{"compound": "Cd2SeTe", "space_group": "R3m, #160", "system": "(0001)-plane biaxial strain: -3%", "method": "DFT-PBE", "average volume per atom [Å^3/atom]": 31.8}
{"compound": "SrZrFe4", "space_group": "F-43m, #216", "system": "ferromagnetic", "method": "TPSS", "remark": "doubtful: it includes the strain energy of another functional's geometry", "formation energy per atom [eV atom⁻¹]": 0.32}
{"compound": "Mg2CdZn2Te5", "space_group": "Imm2, #44", "method": "r²SCAN+D3(BJ)-ATM", "CBM effective mass [m0]": 0.15}
{"compound": "Yb (ytterbium)", "space_group": "P6_3/mmc, #194", "method": "PBEsol+SOC", "theoretical band gap [eV]": 0.00, "experiment": "Yb (Fm-3m): band gap = 0 eV (a metal, no gap)"}
{"compound": "V3S4 (trivanadium tetrasulfide)", "space_group": "C2/m, #12", "system": "spin polarization neglected", "method": "DFT-PBE", "average volume per atom [Å^3/atom]": 15.2, "experiment": "V3S4 (C2/m): volume = 15.62 Å³/atom (diffraction)"}
{"compound": "NaLaTi2O6", "space_group": "I-42m", "system": "at 4 GPa", "method": "DFT-PBEsol", "remark": "doubtful", "CBM effective mass [m0]": 0.68}
{"compound": "CeAgCuGe2", "space_group": "I-4m2, #119", "method": "DFT-r2SCAN", "net magnetic moment μ [Bohr magnetons per atom]": 0.19}
{"compound": "GeI2 (germanium diiodide)", "system": "isolated sheet", "method": "DFT-PBEsol", "ionisation energy [eV]": 5.77}
{"compound": "In4TeSeS2", "space_group": "P3m1", "system": "P3m1 order with 12% unlike pairs", "method": "PBE+D3(BJ)", "average volume per atom [Å^3/atom]": 29.2}
{"compound": "FePCl", "space_group": "Pmn2_1, #31", "method": "DFT-PBEsol", "CBM effective mass [m0]": 0.70}
{"compound": "PtPdSi2", "space_group": "Pmc21", "method": "DFT-PBEsol", "remark": "doubtful: it includes the strain energy of another functional's geometry", "formation energy per atom [eV atom⁻¹]": -0.66}
{"compound": "In5GaNAs5", "space_group": "Cm, #8", "method": "SCAN", "theoretical band gap [eV]": 0.00}